{"formula": "C20H16N4O16Pr2", "sg": "No. 2", "xc": "r2SCAN+rVV10", "elastic constant (C44) [GPa]": 21.1, "elastic constant (C55) [GPa]": 20.5, "elastic constant (C66) [GPa]": 14.1, "elastic constant (C14) [GPa]": -4.8, "elastic constant (C15) [GPa]": 3.5, "elastic constant (C16) [GPa]": -13.5}
{"formula": "PbF2", "sg": "No. 225", "xc": "r2SCAN", "electron density of states mass [m_e]": 2.4, "effective density of conduction states at 300 K [per cm³]": 9.4e+19, "distance to the next conduction band [eV]": 3.20, "hole mass [m_e]": 4.6, "hole density of states mass [m_e]": 20, "effective density of valence states at 300 K [per cm³]": 2.3e+21}
{"formula": "YbHg3", "sg": "P63/mmc", "xc": "r2SCAN", "bulk modulus [GPa]": 50}
{"formula": "Sr2Rh3AuBi4", "sg": "No. 115", "xc": "r2SCAN+rVV10", "plasma frequency [eV]": 3.84, "rms Fermi velocity [×10⁵ m/s]": 4.94, "resistivity times mean free path [×10⁻¹⁶ Ω m²]": 17.4, "lowest plasma frequency [eV]": 2.07, "highest plasma frequency [eV]": 4.47, "resistivity times mean free path along best axis [×10⁻¹⁶ Ω m²]": 13.1}
{"formula": "CsRbCaH4", "sg": "I4mm", "xc": "r2SCAN", "mean electron mass [electron masses]": 0.79}
{"formula": "NaAgCuF6", "sg": "No. 102", "xc": "r2SCAN+U", "electrons per atom (filled shells, Ag 4d)": 9.2, "band centre from the valence band top (filled shells, Ag 4d) [eV]": -2.59, "electrons per atom (filled shells, Cu 3d)": 8.7, "band centre from the valence band top (filled shells, Cu 3d) [eV]": -5.43, "electrons per atom (filled shells, F 2p)": 5.7, "band centre from the valence band top (filled shells, F 2p) [eV]": -3.03}
{"formula": "MgGaF5", "sg": "No. 71", "xc": "r2SCAN", "nearest neighbours (Ga–F) [Å]": 1.83, "nearest neighbours (Mg–F) [Å]": 1.88}
{"formula": "Dy4B6O15", "sg": "No. 15", "xc": "r2SCAN", "volume [Å³ per atom]": 9.5}
{"formula": "BiFeO4", "sg": "No. 109", "xc": "r2SCAN+U", "electron density of states mass [m_e]": 0.23, "effective density of conduction states at 300 K [per cm³]": 2.8e+18, "distance to the next conduction band of its spin [eV]": 1.66, "hole mass [m_e]": 1.8, "hole density of states mass [m_e]": 4.0, "effective density of valence states at 300 K [per cm³]": 2e+20}
{"formula": "K4PbF6", "sg": "No. 167", "xc": "r2SCAN", "electrons per atom (filled shells, K 3p)": 6.0, "band centre from the valence band top (filled shells, K 3p) [eV]": -11.82, "electrons per atom (filled shells, Pb 6s)": 1.8, "band centre from the valence band top (filled shells, Pb 6s) [eV]": -4.87, "electrons per atom (filled shells, Pb 6p)": 0.8, "band centre from the valence band top (filled shells, Pb 6p) [eV]": -3.32}
{"formula": "Y2NiPt3Si4", "sg": "No. 115", "xc": "r2SCAN", "reflectance (450 nm) [%]": 41, "reflectance (550 nm) [%]": 43, "reflectance (633 nm) [%]": 49, "reflectance (650 nm) [%]": 49}
{"formula": "La3RuGa2", "sg": "No. 62", "xc": "r2SCAN", "resistivity times mean free path along worst axis [×10⁻¹⁶ Ω m²]": 34.7}
{"formula": "TaNiTe5", "sg": "Cmcm", "xc": "HSE06", "calculated band gap with spin-orbit coupling [eV]": 0.00}
{"formula": "Ba2Au3Bi5", "sg": "Ibam", "xc": "r2SCAN+rVV10", "field gradient Vzz (Ba) [×10²¹ V/m²]": 3.88, "field gradient's asymmetry (Ba)": 0.37, "quadrupole coupling size (Ba) [MHz]": 22.2, "highest NQR line (Ba) [MHz]": 11.3}
{"formula": "YTiAs", "sg": "No. 139", "xc": "r2SCAN", "electrons per atom (filled shells, As 4p)": 3.9, "band centre from the Fermi level (filled shells, As 4p) [eV]": -3.58}
{"formula": "SrInSnBi", "sg": "Pmmm", "xc": "r2SCAN+rVV10", "remark": "metallic, and in good metals electrons carry most of the heat", "bulk over shear modulus": 2.19, "longitudinal sound speed [km/s]": 3.03, "transverse sound speed [km/s]": 1.62, "mean sound speed [km/s]": 1.81, "Debye temperature [K]": 174, "minimum lattice thermal conductivity [W/(m K)]": 0.37}
{"formula": "Tl2UPu2Se6", "sg": "No. 12", "xc": "r2SCAN+rVV10 shifted to the HSE06 gap", "refractive index at 589 nm (perpendicular to the ab plane)": 2.60, "refractive index at 589 nm (along a)": 3.56, "refractive index at 589 nm (along b)": 3.64}
{"formula": "Sr2MgTeO6", "sg": "C2/m", "xc": "r2SCAN", "electron density of states mass [m_e]": 0.45, "effective density of conduction states at 300 K [per cm³]": 7.6e+18, "distance to the next conduction band [eV]": 2.79, "hole mass [m_e]": 1.8, "hole density of states mass [m_e]": 5.7, "effective density of valence states at 300 K [per cm³]": 3.4e+20}
{"formula": "RbB3O5", "sg": "No. 19", "xc": "r2SCAN", "r2SCAN gap without the coupling [eV]": 6.09}
{"formula": "ordered Mg0.75Hg0.25S", "sg": "No. 215", "xc": "r2SCAN shifted to the HSE06 gap", "refractive index at long wavelengths": 2.14, "electronic permittivity": 4.60, "refractive index at 589 nm": 2.26, "Abbe number": 12, "onset of direct absorption at 1 per μm [eV]": 2.99, "calculated onset above band gap [eV]": 0.01}
{"formula": "BaAgTe2", "sg": "No. 129", "xc": "r2SCAN+rVV10", "interband ε2 (0.5 eV)": 0.10, "interband ε2 (0.75 eV)": 0.07, "interband ε2 (1 eV)": 0.22, "interband ε2 (1.25 eV)": 1.1, "interband ε2 (1.5 eV)": 1.1, "interband ε2 (2 eV)": 1.1}
{"formula": "TmPt2Sn", "sg": "P63/mmc", "xc": "r2SCAN", "reflectance (450 nm) [%]": 32, "reflectance (550 nm) [%]": 44, "reflectance (633 nm) [%]": 56, "reflectance (650 nm) [%]": 56}
{"formula": "SnS", "sg": "No. 19", "xc": "r2SCAN+SOC", "valence spin splitting [meV]": 4, "conduction spin splitting [meV]": 61}
{"formula": "fergusonite LaNbO4", "sg": "No. 15", "experimental value": "band gap = 4.35 eV (monoclinic fergusonite, powder, UV-vis diffuse reflectance)", "xc": "HSE06", "calculated band gap [eV]": 5.37}